Calculated properties

[CHGNet 0.3.0 (machine-learned potential)] TiNbGe4 (space group F222): volume = 16.4 Å³/atom
[PBE] Bi2O2Te (space group I4/mmm): density of states within about 0.2 eV of the Fermi level = 0.050 states/eV per atom
[PBE] BaZrIn3Sn3 (space group P4mm), on the lattice of CaZrIn3Sn3: density of states within about 0.2 eV of the Fermi level = 0.496 states/eV per atom
[PBE] Li5TaO5 (space group C2/m), +1.5% uniaxial strain along [100], other dimensions held: energy relative to the unstrained cell = 1.116 meV/atom, uniaxial stress, positive in tension = 2.371 GPa
[HSE03] ordered CdSe0.5Te0.5, 2D sheet: computed band gap = 0.00 eV
[RPBE] Cd7S2Se5 (space group Immm), Immm order with 43% unlike pairs: energy relative to the Immm order with 48% unlike pairs = 0.905 meV/atom
[MACE-MPA-0 (machine-learned potential)] Mg3Sn2O5 (space group Immm): lowest optical phonon at the zone centre (negative if imaginary) = -26.74 cm⁻¹
[PBE] Sn3Ge2Si9 (space group R3m): density of states within about 0.4 eV of the Fermi level = 0.142 states/eV per atom
[r2SCAN] Li5NbO5 (space group C2/m) (remark: doubtful): hole mass (harmonic mean over directions) = 1.827 m_e
[CHGNet 0.3.0 (machine-learned potential)] W3Ag (space group Cmmm): volume = 16.5 Å³/atom
[PBE] InTe2 (space group P-3m1), -2% biaxial strain in the (001) plane: computed band gap = 0.00 eV
[PBE+D3(BJ)] Janus SnSSe (space group P3m1): shear modulus (Hill average) = 21.23 GPa, Young's modulus (Hill average) = 52.99 GPa, elastic constant C11 = 113.2 GPa, elastic constant C12 = 30.73 GPa, elastic constant C13 = 15.52 GPa
[PBEsol] AgZn2GaO4 (space group P2/m), at 6 GPa: lattice constant a = 5.314 Å, lattice constant b = 2.917 Å, lattice constant c = 6.217 Å, density = 7.122 g/cm³, mean distance to the nearest neighbour = 1.988 Å, shortest distance from O to its first shell of neighbours = 1.952 Å
[r2SCAN] LaBiFe2O6 (space group R32), -2.4% biaxial strain in the (0001) plane: magnetic moment = 0.79 μB/atom
[PBEsol] RbO4Cl (space group Cmcm): electron effective mass = 0.61 m_e
[PBEsol] Al3GaB2N6 (space group P1): formation energy = -1.18 eV/atom
[PBEsol] TaNbSb2O10 (space group Pm), +2.4% biaxial strain in the (001) plane, other dimensions held: computed band gap = 0.23 eV
[PBE] Bi5SbS9, 2D sheet: electron effective mass = 0.16 m_e
[vdW-DF-cx] ilmenite LiNbO3 (remark: doubtful: it includes the strain energy of another functional's geometry): energy relative to the C2/m structure = -46.46 meV/atom
[PBEsol] MoRuPt4Si6 (space group Pm), +3.38% shear strain between [010] and [001]: density of states within about 0.4 eV of the Fermi level = 0.289 states/eV per atom, energy relative to the unstrained cell = 6.496 meV/atom, shear stress = 4.257 GPa
[MACE-MPA-0 (machine-learned potential)] Sc2Si3N4O3 (space group P-421m): formation energy = -2.04 eV/atom
[SevenNet-l3i5 (machine-learned potential)] Sr3AlNbO7 (space group I4mm): elastic constant C44 = 64.79 GPa
[PBE+U] Co2CrVO6 (space group C2): volume = 10.2 Å³/atom
[RPBE] ordered In0.25Sc0.75N (space group P-6m2): computed smallest direct gap = 1.290 eV
[LDA] rock-salt ScBi (space group Fm-3m): density of states within about 0.2 eV of the Fermi level = 0.189 states/eV per atom, mean Fermi velocity = 6.662 10⁵ m/s
[WC] L12 Fe3Au: magnetic moment = 2.02 μB/atom
[PBEsol] ZrGeSi2O8 (space group P3m1), on the lattice of TiGeSi2O8: electron effective mass = 0.68 m_e
[r2SCAN+rVV10] Co9PtNi2 (space group P4/mmm) (remark: doubtful: it includes the strain energy of another functional's geometry): formation energy = -0.04 eV/atom
[GFN1-xTB (tight binding)] WSSe (space group P3m1): volume = 17.9 Å³/atom
[PET-OMat-S (machine-learned potential)] TaVIr2 (space group P4/mmm): volume = 15.0 Å³/atom
[HSE06] Sr2HfZrO6 (space group I4/m), -0.8% biaxial strain in the (001) plane: computed smallest direct gap = 5.573 eV
[HSE06@PBE] wurtzite CdS (space group P63mc), +2% uniaxial strain along [11-20], other dimensions held: computed smallest direct gap = 2.056 eV [experimental value: unstrained CdS (P63mc): band gap = 2.5 eV]